First-principles data

At the DFT-LDA level, β-Cu2Se shows a lattice parameter a of 5.665 Å, a density of 7.529 g/cc and a mean nearest-neighbour distance of 2.453 Å. When Cu2Se (Fm-3m) is measured, a = 5.85 Å (berzelianite (cubic)) and the density is 6.75 g/cm³ (β, CaF2 type).

According to DFT (PBE), RuNiSi4 (space group R-3m) has a lattice parameter a of 3.904 Å, a unit-cell parameter c of 19.58 Å, a density of 5.244 g/cc and a mean nearest-neighbour distance of 2.377 Å.

According to r2SCAN meta-GGA, Ge4ScBi3Te10 (space group Pm, no. 6) ((001) in-plane biaxial strain of +1.5%) (remark: doubtful) has an elastic strain energy of 3.926 meV per atom.

At the PET-OMat-S (machine-learned potential) level, Ni (space group Fm-3m) (-2.25% uniaxial strain along [110], other dimensions held) shows an elastic strain energy of 6.591 meV per atom and a uniaxial stress (+ tensile, − compressive) of -9.055 GPa.

According to DFT (PBE), TiPdSi2 (space group Pmc21) (-3.6% uniaxial strain along [001]) has a mean density of states in a window of roughly ±0.2 eV centred on E_F of 0.421 states/eV per atom, an elastic strain energy of 5.274 meV per atom and a uniaxial stress (+ tensile, − compressive) of -3.263 GPa.

At the PET-MAD-S 1.6+D3(BJ) (machine-learned potential) level, GaIn2NAs2 (space group I-4m2, no. 119) shows a Hill shear modulus of 37.33 GPa, an E_Hill of 96.90 GPa, a stiffness matrix element C11 of 143.4 GPa, a stiffness matrix element C12 of 35.71 GPa, a stiffness matrix element C13 of 62.91 GPa and a stiffness matrix element C33 of 110.1 GPa.

At the DFT (PBE) level, TiSiO4 (space group Cmmm, no. 65) ([100] axis strained uniaxially by +1.6%) shows a longest Si bond length in the first coordination shell of 1.862 Å and a mean lateral strain ε_lat of -0.240 %.

At the DFT (PBE) level, Ti3Ta5C4 (space group P3m1, no. 156) ((0001) in-plane biaxial strain of -1%) shows a calculated band gap of 0.00 eV.

At the r2SCAN meta-GGA level, baddeleyite-type HfO2 shows a ΔE vs. fluorite phase of -83.70 meV per atom.

According to PET-OMat-S (machine-learned potential), ordered TiSe0.5S0.5 (space group P-6m2, no. 187) (remark: without LO-TO splitting) has an ω_max(Γ) of 328 cm^-1.

At the r2SCAN meta-GGA level, La2Co3AuSi4 (space group P-4m2, no. 115) (remark: doubtful) shows a volume per atom of 17.0 Å³ per atom.

At the DFT (PBE) level, HfOS (space group P213, no. 198) shows an incompressibility of 138 GPa.

At the MACE-MPA-0 (machine-learned potential) level, LaYTi2O6 (space group P-3m1) shows a stiffness matrix element C44 of 67.90 GPa, a Poisson's ratio (Voigt–Reuss–Hill average) of 0.359, a longitudinal acoustic velocity (polycrystalline average) of 6.360 km s⁻¹, a S-wave velocity of the polycrystalline material of 2.985 km s⁻¹ and a θ_D from elastic constants of 419.5 K.

At the DFT (PBE) level, Mg2Pb (space group Fm-3m, no. 225) ((001) in-plane biaxial strain of -1.5%) shows a volume per atom of 27.1 Å³ per atom. As measured, unstrained Mg2Pb (Fm-3m) has a volume of 26.62 Å³/atom (diffraction).

At the DFT (PBEsol) level, MnCd4S5 (space group P3m1, no. 156) shows a net magnetic moment μ of 0.50 μ_B/atom.

According to r2SCAN+D3(BJ), ordered GaTe0.5Se0.5 (space group R3m, no. 160) ((0001) in-plane biaxial strain of -2.25%) has a volume per atom of 26.6 Å³ per atom.

At the DFT (PBE) level, MgZn5O6 (space group R3, no. 146) ((0001) in-plane biaxial strain of +1%) shows a direction-averaged hole mass m_h (harmonic mean) of 0.608 mₑ.

According to r2SCAN meta-GGA, ordered Ge0.75Sn0.25 (space group Cmmm, no. 65) has a ΔH_f of 0.32 eV/atom.

At the PBEsol+D3+SOC level, a sheet of InSbTe3 (+0.75% biaxial strain in its plane) (remark: doubtful) shows an IP of 4.81 eV.

According to HSE06@PBE, 2H-WSSe (space group P63mc) (-2% biaxial strain in the (0001) plane) has a calculated band gap of 1.27 eV. Experimentally, WSSe (P3m1) has an optical gap of 1.9 eV (film, 1 layer, 0 K, photoluminescence).

At the WC level, CrCo2Si (space group Fm-3m) shows a net magnetic moment μ of 1.00 μ_B/atom.

According to DFT (PBEsol), NbWAs2P2 (space group Cm, no. 8) has a ΔH_f of -0.47 eV/atom.

At the PET-OMat-S (machine-learned potential) level, SnCdGe2Sb4 (space group Cm, no. 8) shows a ΔH_f of 0.21 eV/atom.

According to DFT (PBE), ordered Cd0.5Hg0.5Te (space group P-4m2, no. 115) has a ΔH_f of -0.31 eV/atom.